{"formula": "CdZnTe2", "sg": "P3m1", "xc": "r²SCAN+D3(BJ)", "average volume per atom [Å3/atom]": 31.0}
{"formula": "CuGaSeTe", "sg": "P-3m1", "xc": "PBE+D3(BJ)", "average volume per atom [Å3/atom]": 24.7}
{"formula": "WSTe", "sg": "P6_3mc, No. 186", "xc": "PBE+D3(BJ)", "average volume per atom [Å3/atom]": 20.4}
{"formula": "ordered Ga0.5In0.5BN2", "sg": "P4/mmm, No. 123", "xc": "PET-MAD-S 1.6 (machine-learned potential)", "average volume per atom [Å3/atom]": 9.2}
{"formula": "rutile GeO2", "sg": "P4_2/mnm, No. 136", "xc": "PBEsol+D3(BJ)", "average volume per atom [Å3/atom]": 9.4, "experiment": "volume = 9.26 Å³/atom (diffraction)"}
{"formula": "ordered W0.75Mo0.25", "sg": "R-3m, No. 166", "xc": "r²SCAN", "average volume per atom [Å3/atom]": 15.7}
{"formula": "ordered YIn0.5Ga0.5S3", "sg": "P-6m2, No. 187", "case": "pressure: 3 GPa", "xc": "PBEsol", "average volume per atom [Å3/atom]": 22.4}
{"formula": "Sr3AsSb", "sg": "Pm-3m", "case": "at 0.5 GPa", "xc": "PBEsol+D3(BJ)", "average volume per atom [Å3/atom]": 36.2}
{"formula": "GaScO3", "sg": "Cm, No. 8", "xc": "PBE", "average volume per atom [Å3/atom]": 12.1}
{"formula": "ordered Hf0.5Zr0.5O2", "sg": "Cmmm, No. 65", "xc": "BLYP", "average volume per atom [Å3/atom]": 13.3}
{"formula": "hcp Rh", "sg": "P63/mmc", "xc": "MS2", "average volume per atom [Å3/atom]": 13.7, "experiment": "Rh (Fm-3m): volume = 13.75 Å³/atom (diffraction)"}
{"formula": "CaMgBiF", "sg": "P4/nmm", "xc": "r²SCAN", "average volume per atom [Å3/atom]": 22.4}